DFT results

compound & space group & case & functional & remark & calculated lowest direct band-gap energy E_dir [eV] & measured \\
\hline
α-PbO & - & +3% biaxial strain in the (110) plane & HSE06 & - & 3.055 & unstrained PbO (P4/nmm): smallest direct gap = 2.84 eV (300 K, optical absorption) \\
GaAl2Sb3 & Imm2 & - & GLLB-SC & - & 1.596 & - \\
NaKS & F-43m & - & HSE06 & - & 3.315 & - \\
CaTl₂Te₄ & Cccm & on the lattice of CaIn2Te4 & HSE03+SOC & doubtful: the gap is so narrow that the bands may be crossed or inverted & 0.483 & - \\
HfNCl & Pmmn & - & r2SCAN50 & - & 6.070 & HfNCl (R-3m): smallest direct gap = 4.0 eV (powder, optical spectroscopy) \\
SOCl₂ & P2₁/m & at 2 GPa & HSE03 & - & 4.407 & - \\
rutile SnO2 & P42/mnm & at 10 GPa & HSE06@PBE & - & 3.282 & SnO2 (P42/mnm): band gap = 3.5 eV (n-type electrode) \\
Ga₂SSe₂ & Imm2 & +2% biaxial strain in the (001) plane & M06 & - & 2.953 & - \\